First-principles data

Task: estimate the the study of doping limits (r2SCAN+rVV10, against HSE06's band edges) result for CuScSe2 (C2/m, No. 12).
Answer: depth of the n-type pinning level below the bottom of the conduction band 0.956 eV and p-type doping limit relative to the valence band maximum -0.15 eV

Task: estimate the the study of a defect (r2SCAN+rVV10, against HSE06's band edges) result for interstitial H in Sr2Bi2Se5 (P-3m1).
Answer: defect formation energy at mid-gap under the most favorable growth conditions 1.04 eV

Task: estimate the r2SCAN meta-GGA result for NaSr3RuO6 (R-3c, No. 167).
Answer: magnetic moment per atom 0.0 Bohr magnetons per atom

Task: estimate the r2SCANh result for Ca12Bi7ScGe12O48 (R-3).
Answer: magnetic moment per atom 0.0 Bohr magnetons per atom

Task: estimate the r2SCAN+rVV10 result for Li2MnI6 (R-3, No. 148).
Answer: magnetic moment per atom 0.3 Bohr magnetons per atom

Task: estimate the r2SCAN meta-GGA result for V2GaC (P63/mmc, No. 194).
Answer: V/N 12 A^3/atom

Task: estimate the HSE06 hybrid DFT result for MnCu3Si8P12 (P1, No. 1).
Answer: calculated band gap 0.0 eV

Task: estimate the HSE06 hybrid DFT result for RaZrO3 (Pm-3m, No. 221).
Answer: calculated band gap 4.7 eV

Task: estimate the r2SCAN meta-GGA result for low-pressure magnesium boron nitride.
Answer: V/N 12 A^3/atom
Experiment gives Mg3BN3 (P63/mmc) a volume of 12.46 Å³/atom (diffraction).

Task: estimate the r2SCAN meta-GGA result for CrPt2 (Cmmm).
Answer: magnetic moment per atom 0.0 Bohr magnetons per atom

Q: What does HSE06 hybrid DFT give for MgHgSi2P4 (I-4, No. 82)?
A: The calculated direct band gap is 2.19 eV.

Task: estimate the HSE06 hybrid DFT result for Bi2SeS2 (Pnma, No. 62).
Answer: calculated direct band gap 1.87 eV and bandgap calculated with spin–orbit coupling (SOC) 1.32 eV

Q: What does HSE06 with spin-orbit coupling give for eulytine-type bismuth germanate?
A: The calculated band gap is 4.5 eV.
Experimentally, it has a band gap of 4.1 eV (eulytite, 298 K, approximate value).

Q: What does r2SCAN with the RPA's correction give for a neutral missing O atom in beta-HfB2O5?
A: The O vacancy formation energy with RPA correction is 6.63 eV.

Task: estimate the r2SCAN meta-GGA result for PrCoSi (P4/nmm).
Answer: shear modulus 39 GPa and Young's modulus E 97 GPa

Q: What does HSE06 hybrid DFT give for Cd3TeS2 (Fdd2, No. 43)?
A: The calculated band gap is 1.6 eV.

Q: What does r2SCAN meta-GGA give for the (11-22) MnCu4In surface (P63mc, No. 186)?
A: The surface energy per unit area is 1.5 J m-2.

Task: estimate the r2SCAN meta-GGA result for HfZr3N4 (Pm-3m).
Answer: ΔHf -1.9 eV atom⁻¹

Q: What does r2SCAN meta-GGA give for Ti4NH (P-3m1, No. 164)?
A: The magnetic moment per atom is 0.0 Bohr magnetons per atom.

Task: estimate the r2SCAN meta-GGA result for a C interstitial defect in SrNb8O14 (Pbam, No. 55) (remark: may include the filling of a band).
Answer: C binding energy (one added atom) -0.80 eV

Q: What does r2SCAN+rVV10 give for interstitial Ne in CuGeAsTe (R3m)?
A: The Ne binding energy (one added atom) is -1.25 eV, the partial atomic volume of a single added Ne atom is 11.4 Å^3 and the change in total magnetic moment of the cell on adding one Ne atom is 0.00 μB.

Task: estimate the r2SCAN meta-GGA result for the (010) LaNiAg surface (Cmcm, No. 63) (ISPIN = 1).
Answer: electron work function 4.1 eV

Q: What does HSE06 hybrid DFT give for Li2SnSiS4 (I-42m, No. 121)?
A: The ΔHf is -1.0 eV atom⁻¹.

Q: What does RPBE give for the (31-1) Ti2W2C3 surface (C2/m, No. 12)?
A: The DFT-RPBE adsorption energy E_ads of O is -0.88 eV, the DFT-RPBE adsorption energy E_ads of C is 0.65 eV and the difference in energy of adsorption (C minus O) at the GGA-RPBE level is 1.529 eV.